HSEsol predicts that tetragonal lead tungstate (+1% uniaxial strain along [001], other dimensions held) has a computed minimum direct band gap of 4.595 eV. Experimentally, unstrained PbWO4 (I41/a) has an optical gap of 4.3 eV (exciton peak from polarized reflectivity).

mBJ predicts that Mg4Zn3O7 [R-3m] has a computed minimum direct band gap of 4.263 eV.

GW (G₀W₀@r²SCAN) predicts that La2SSe2 [C2/m] has a computed minimum direct band gap of 3.164 eV.

sX-LDA gives monoclinic ordered Al$_{0.25}$In$_{0.75}$Br$_3$ [C2, No. 5] a computed minimum direct band gap of 3.640 eV.